DFT results

We ran DFT-LDA on Sn5S4Se in Immm (+2% biaxial strain in the (001) plane) and found that its theoretical E<sub>gap</sub> is 0.00 eV. Experimentally, SnS0.8Se0.2 (alloy, orthorhombic, Pnma) has a smallest direct gap of 1.2 eV (film, UV-Vis transmission).